Computed values

[LDA] triclinic BeNa2GeSe3S [No. 1], biaxially strained by -1.5% in the (001) plane: computed band gap = 2.08 eV
[r²SCAN] Ra3Sr3Te2O4 [P-1] (remark: without LO-TO splitting): highest optical phonon frequency at Γ = 430 cm⁻¹
[PBEsol] rhombohedral IrCsSe2 [No. 166]: single-crystal elastic constant C13 = 37.34 GPa, single-crystal elastic constant C33 = 77.96 GPa, single-crystal elastic constant C44 = 33.37 GPa, νH = 0.263, isotropic aggregate VP = 3.696 km s⁻¹, aggregate shear-wave velocity VS = 2.095 km s⁻¹
[r²SCAN] CuAlSiSe4 [I-4]: density = 4.432 g/cm3, mean NN distance = 2.327 Å, a = 5.627 Å, cell length c = 10.28 Å, average distance from the Al site to its 4 nearest neighbors = 2.408 Å [lab value: CuAlSiSe4 (tetragonal): density = 4.23 g/cm³]
[PBEsol] InAl2NAs2 [P3m1], -1% biaxial strain in the (0001) plane (remark: without LO-TO splitting): highest optical phonon frequency at Γ = 672 cm⁻¹
[r²SCAN] monoclinic In3TlK2Br6 [No. 5]: average volume per atom = 36.5 Å^3/atom
[rVV10+SOC] monoclinic ordered AgBr1.5Cl0.5 [No. 6]: density of states within about 0.2 eV of the Fermi energy = 0.689 states/eV per atom
[LDA] orthorhombic GaAl3PAsSb2 [No. 38] (remark: doubtful: the gap is so narrow that the bands may be inverted): electron effective mass m* = 0.09 m_0
[PET-OMat-S (machine-learned potential)] trigonal SiWCN [No. 156]: formation energy per atom = -0.10 eV atom⁻¹
[r²SCAN] beta-Y2Si2O7 [C2/m], +0.75% biaxial strain in the (100) plane: energy relative to the unstrained structure = 0.918 meV/atom, ⟨σ∥⟩ (tension positive) = 1.506 GPa
[HSE06+D3(BJ)] monoclinic ZnPbBr2I2 [No. 12]: lowest zone-center optical phonon frequency (negative if imaginary) = 40.62 cm⁻¹
[Tersoff (force field)] SiGe9 [I-4m2], +0.8% uniaxial strain along [110]: lowest zone-center optical phonon frequency (negative if imaginary) = 80.83 cm⁻¹
[r²SCAN] orthorhombic Sn2TiMg5 [No. 21], lattice fixed to that of Mg5TiAl2: magnetic moment per atom = 0.19 μ_B/atom
[LDA (VWN)] tetragonal PdPtFeTa [No. 119]: density of states within about 0.2 eV of the Fermi energy = 1.200 states/eV per atom, avg. Fermi velocity vF = 2.217 10⁵ m/s, spin polarisation of the electronic states near the Fermi level = -70.98 %, maximum spin magnetic moment on a single atom = 2.032 Bohr magnetons
[PBEsol] cubic HgO2 [No. 205] (remark: without LO-TO splitting): highest optical phonon frequency at Γ = 790 cm⁻¹
[r²SCAN+rVV10] monoclinic Ni4PdCo [No. 10] (remark: doubtful: the cells may be in different spin or electronic states, so their differences needn't come from the stated change): density of states within about 0.4 eV of the Fermi energy = 1.069 states/eV per atom, spin polarisation of the electronic states near the Fermi level = -75.75 %, maximum spin magnetic moment on a single atom = 2.125 Bohr magnetons
[PBEsol] trigonal Mg5BaP4 [No. 164] (remark: without LO-TO splitting): highest optical phonon frequency at Γ = 343 cm⁻¹
[r²SCAN] monoclinic CaSrBa2Se4 [No. 10], lattice fixed to that of Ba2SrCaTe4: mean NN distance = 3.355 Å, average distance from the Se site to its 6 nearest neighbors = 3.405 Å
[PET-OMAD-S (machine-learned potential)] stishovite (SiO2) [No. 136]: single-crystal elastic constant C44 = 236.2 GPa, νH = 0.209, isotropic aggregate VP = 11.42 km s⁻¹, aggregate shear-wave velocity VS = 6.923 km s⁻¹, θD from the mean sound velocity = 1145 K [lab value: C44 = 252 GPa (stishovite (rutile structure), 298 K), Poisson's ratio = 0.204 (ultrasonic sound velocities), longitudinal speed of sound = 11.7 km/s (stishovite, 298 K, isotropic average from elastic moduli), transverse speed of sound = 7.16 km/s (stishovite, 300 K), Debye temperature = 1217 K (stishovite, 298 K, from elastic constants, from room-temperature elastic moduli)]
[HSE06] hexagonal ordered Zr2Se0.5S0.5 [No. 187]: computed band gap = 0.00 eV
[r²SCAN] orthorhombic ordered Mo0.5W0.5Ge2 [No. 65]: average volume per atom = 15.1 Å^3/atom
[PET-OMat-S+D3(BJ) (machine-learned potential)] ZrSn2S4Se2 [P3m1], at 2 GPa: lowest zone-center optical phonon frequency (negative if imaginary) = 31.29 cm⁻¹
[r²SCAN+D3(BJ)] Ac2SeSBr2 [P-4m2], +1.5% biaxial strain in the (001) plane: average volume per atom = 33.1 Å^3/atom
[vdW-DF-cx] HfZrNiS4 [Cm], -1% biaxial strain in the (001) plane (remark: doubtful: the gap is so narrow that the bands may be crossed or inverted): computed direct gap Eg,dir = 0.025 eV